- tetragonal lithium carbodiimide (#139), uniaxially strained by +2% along [001]: DFT (r2SCAN) calculated band gap 4.1 eV
- palladinite (palladium(II) oxide): DFT-PBE lowest Γ-point phonon frequency excluding acoustic modes (imaginary reported as negative) 148.2 1/cm
- 2H-SiC (P63mc), -2.25% biaxial strain in the (10-10) plane: EDIP (force field) cell volume per atom 10 Å³/atom; vs experimental value: unstrained SiC (P63mc): volume = 10.34 Å³/atom (diffraction)
- tetragonal PtRhCu₂ (#119), in the PtAgCu₂ lattice: revPBE near-Fermi-level density of states (DOS, window half-width ≈ 0.2 eV) 1.157 states/eV per atom, ⟨vF⟩ 1.987 10⁵ m/s, spin polarisation in the vicinity of the Fermi level -20.73 %, largest on-site spin moment 0.502 Bohr magnetons
- VPd2 (Immm): DFT-PBEsol ΔEf -0.3 eV atom⁻¹
- CaC2-type barium peroxide, -2.4% (001) biaxial strain: DFT (r2SCAN) cell volume per atom 16 Å³/atom; vs experimental value: unstrained BaO2 (I4/mmm): volume = 16.52 Å³/atom (diffraction)
- CsCl-type IrGa (Pm-3m): DFT-PBEsol bulk elastic modulus 246 GPa
- B3 zinc(II) oxide, uniaxially strained by +1% along [001]: DFT-PBEsol cell volume per atom 12 Å³/atom; vs experimental value: unstrained ZnO (P63mc): volume = 11.80 Å³/atom (diffraction)